First-principles data

At the GW (G0W0@PBE) level, HgTe (P3221) shows a computed band gap of 0.99 eV. In experiments on HgTe (phase not stated), the band gap is 0.0 eV (zero-gap material).
According to PBEsol, BiSbO4 (Cmmm) (+1.6% biaxial strain in the (001) plane, other dimensions held) has a hole mass (harmonic mean over directions) of 0.693 m_e, an energy relative to the unstrained cell of 6.834 meV/atom and a mean in-plane stress, positive in tension of 5.005 GPa.
At the PET-MAD-S 1.6 (machine-learned potential) level, CdPbRb₂F₆ (P4/mmm, No. 123) shows a bulk modulus of 50 GPa.
According to PBE, Zn₆CdCaS₈ (P-42m, No. 111) (remark: without LO-TO splitting) has a highest zone-center phonon frequency of 339 cm⁻¹.
At the MACE-MPA-0 (machine-learned potential) level, AlAuFeMn (F-43m, No. 216) (in the unit cell of MnFeNiAl) shows a shear modulus (Hill average) of 72.26 GPa, a Young's modulus (Hill average) of 200.7 GPa, an elastic constant C11 of 331.5 GPa, an elastic constant C12 of 285.2 GPa, an elastic constant C44 of 147.4 GPa and a Poisson's ratio (Hill average) of 0.389.
According to HSEsol, Fe₂BaP₂O₈ (P-1, No. 2) (ε_[010] = +2.4%, uniaxial) has a net magnetic moment of 0.62 μB per atom.
At the GLLB-SC level, AlGaO₃ (Cm, No. 8) (remark: doubtful) shows a hole mass (harmonic mean over directions) of 5.143 m_e.
At the optB88-vdW level, Ru₂LaLiO₆ (Imm2, No. 44) shows a density of states within about 0.2 eV of the Fermi level of 0.757 states/eV per atom, a spin polarisation near the Fermi level of -6.08 % and a largest spin moment on one atom of 0.770 μB.
According to PBE, cubic Laves phase Pd₂Ca (under an applied pressure of 4.5 GPa) has a volume of 18.5 Å³ per atom.
At the PBEsol level, HgPbSSe (Pmm2, No. 25) shows a density of 8.524 g/cm³, a mean distance to the nearest neighbour of 2.737 Å, a lattice constant a of 4.246 Å, a lattice constant b of 5.654 Å, a lattice constant c of 4.210 Å and a mean distance from the Hg site to its 4 nearest neighbours of 2.755 Å.
According to PBE+D3, a freestanding sheet of Sn₃S₄Se₂ (uniaxially strained in-plane by +1.5%, normal to a shortest lattice vector, remaining dimensions unchanged) has a mean electron effective mass of 0.36 electron masses.
At the PBE level, SnO₂ (P3₂21, No. 154) shows a bulk modulus of 17 GPa. As measured, SnO2 (P42/mnm) has a bulk modulus of 205 GPa.
At the LDA level, ZrSi₂O₆ (C222, No. 21) (remark: doubtful) shows a hole mass (harmonic mean over directions) of 1.878 m_e.
At the vdW-DF-C09 level, WO3 (Pm-3m) (-3% uniaxial strain along [110], other dimensions held) shows a computed band gap of 0.43 eV. Experimentally, unstrained WO3 (monoclinic) has a band gap of 2.6 eV (approximate value).
According to rev-vdW-DF2, WSSe (P3m1) (+2.4% biaxial strain in the (0001) plane) has a mean electron effective mass of 0.42 electron masses.
According to PET-OMAD-S+D3(BJ) (machine-learned potential), Hg₅Se₂Te₃ (I-4m2, No. 119) (in the unit cell of Cd₅Se₂Te₃) (remark: without LO-TO splitting) has a highest zone-center phonon frequency of 166 cm⁻¹.
At the PBE level, AlNaK₂F₆ (Fm-3m, No. 225) (remark: doubtful) shows a hole mass (harmonic mean over directions) of 3.974 m_e.
At the LDA level, rock-salt SnAs (Fm-3m, No. 225) (remark: without LO-TO splitting) shows a highest zone-center phonon frequency of 95 cm⁻¹.
At the RPBE level, TiTa₂Sn₂Se₁₀ (P3m1, No. 156) shows a density of states within about 0.4 eV of the Fermi level of 0.327 states/eV per atom.
At the rev-vdW-DF2 level, HfZrSi2O8 (Amm2) (at 6 GPa) shows a mean electron effective mass of 0.37 electron masses.
According to PET-OMat-S (machine-learned potential), AgCoZr₂ (Amm2, No. 38) (-0.5% equibiaxial strain in (010)) has a volume of 18.6 Å³ per atom.
According to GW (G0W0@PBE), cubic TiSrO₃ (+1.5% equibiaxial strain in (001)) has a computed band gap of 3.08 eV. As measured, unstrained TiSrO3 (perovskite, Pm-3m) has a band gap of 3.3 eV.
At the r²SCAN+rVV10 level, In2B4Sb3P3 (Amm2) shows a computed band gap of 0.00 eV.
At the PBE+D3(BJ) level, NbSSe (P3m1, No. 156) shows a volume of 20.0 Å³ per atom.